KLi2VO4 (space group I-42m), at 2.5 GPa
functional: GLLB-SC
calculated smallest direct gap: 5.876 eV

ZnBa2O2Br2 (space group C2/m), cell parameters taken from Sr2ZnO2Br2
functional: GGA-PBEsol
calculated smallest direct gap: 4.138 eV

strontium hexafluorogermanate (SrGeF6) (space group Fm-3m), biaxial ε∥ = +2.4%, (111) plane
functional: r2SCAN+SOC
calculated smallest direct gap: 7.213 eV

Sr4GeTeI2 (space group P2/m)
functional: PBE0
calculated smallest direct gap: 1.336 eV

Sn3MgO4 (space group Amm2), +1.5% shear strain between [010] and [100]
functional: DD-RSH-CAM
calculated smallest direct gap: 3.381 eV

Au2RbK2CsP2 (space group Pm)
functional: TASK
calculated smallest direct gap: 1.809 eV

Ga3Al2N4P (space group Cm), +1% biaxial strain in the (010) plane
functional: HSE06
calculated smallest direct gap: 1.173 eV
energy relative to the unstrained cell: 2.825 meV/atom
mean in-plane stress, positive in tension: 3.621 GPa

barium metatantalate (BaTa2O6) (space group P-31m), biaxial ε∥ = -1.5%, (11-20) plane
functional: r²SCAN
calculated smallest direct gap: 4.990 eV
experiment: unstrained BaTa2O6 (tetragonal, P4/mbm): band gap 3.8 eV

PbSn2SSeTe (space group I4mm)
functional: r2SCANh+SOC
calculated smallest direct gap: 0.334 eV

Rb2PdH2 (space group I4/mmm)
functional: TM
calculated smallest direct gap: 1.175 eV

Cs3H2F (space group Immm)
functional: HSE06
calculated smallest direct gap: 3.827 eV

GaPOS3 (space group P1), under uniaxial strain of +2.4% in the [001] direction
functional: GGA-PBEsol
calculated smallest direct gap: 2.957 eV

PtSnZrS6 (space group P3m1), sheared by +0.75% between the [11-20] and [1-100] axes
functional: LDA
calculated smallest direct gap: 1.146 eV

Ti3Sr4O10 (space group I4/mmm), ε_biax = +1% in the (001) plane, all other strains zero
functional: LC-ωPBE+SOC
calculated smallest direct gap: 8.805 eV

Cs2PbCl2At2 (space group I4/mmm), +2% uniaxial strain along [110]
functional: HSE06
calculated smallest direct gap: 3.036 eV

Sr2OI2 (space group Ibam), biaxial ε∥ = -1%, (100) plane
functional: HSEsol+SOC
calculated smallest direct gap: 4.064 eV

SrMgC2O6 (space group R-3)
functional: LDA
calculated smallest direct gap: 5.075 eV

Zn3Mg2Se2Te3 (space group R3m)
functional: MGGAC
calculated smallest direct gap: 2.098 eV

lead(IV) oxide (PbO2) (space group I4/m), under uniaxial strain of -4.5% in the [110] direction
functional: r2SCAN+rVV10
calculated smallest direct gap: 0.847 eV

K2CsPO4 (space group I-42m), at 5 gigapascals
functional: GGA-PBEsol
calculated smallest direct gap: 4.503 eV

barium calcium tungstate (Ba2CaWO6) (space group C2/m), under uniaxial strain of +1% in the [001] direction
functional: HSE06
calculated smallest direct gap: 4.354 eV
experiment: unstrained Ba2CaWO6 (I4/m): optical gap 3.6 eV (at room temperature, from the onset of optical absorption)

CaRbCsH4 (space group I4mm), sheared by +1.5% between the [100] and [001] axes
functional: r²SCAN
calculated smallest direct gap: 3.561 eV

CsGeO6I (space group P312), cell parameters taken from RbGeO6I
functional: HSE06
calculated smallest direct gap: 4.888 eV

InSbO3 (space group R3m)
functional: GGA-PBEsol
calculated smallest direct gap: 3.356 eV

ScAg2NaCl6 (space group R-3), uniaxial [1-100] strain of +2%, laterally clamped
functional: r2SCAN+D3(BJ)
calculated smallest direct gap: 3.407 eV

stannite CZTSe, biaxial ε∥ = -2%, (110) plane
functional: HSE06
calculated smallest direct gap: 0.572 eV
experiment: unstrained Cu2ZnSnSe4 (I-4): band gap 1.0 eV (direct)

HgCd4S2Se3 (space group R3m)
functional: DD-r2SCANH
calculated smallest direct gap: 1.181 eV

IrKS2 (space group R3m), uniaxial [0001] strain of +3%, laterally clamped
functional: HSE06
calculated smallest direct gap: 2.407 eV
energy relative to the unstrained cell: 5.482 meV/atom
uniaxial stress, positive in tension: 2.840 GPa

Al4ScAs5 (space group I-4)
functional: DD-RSH-CAM
calculated smallest direct gap: 2.675 eV

Al4InN2P3 (space group R3m), ε_biax = +3% in the (10-10) plane, all other strains zero
functional: HISS+SOC
calculated smallest direct gap: 0.736 eV
energy relative to the unstrained cell: 25.91 meV/atom
mean in-plane stress, positive in tension: 7.663 GPa

ZnCdSe2 (space group P63mc), cell parameters taken from HgZnSe2
functional: HISS
calculated smallest direct gap: 2.066 eV
experiment: unstrained ZnCdSe2 (alloy, F-43m): band gap 2.1 eV (experimental value quoted from Adachi's 2009 compilation)

Zn2SrO3 (space group Immm), ε_biax = -4.5% in the (001) plane, all other strains zero
functional: LDA
calculated smallest direct gap: 2.214 eV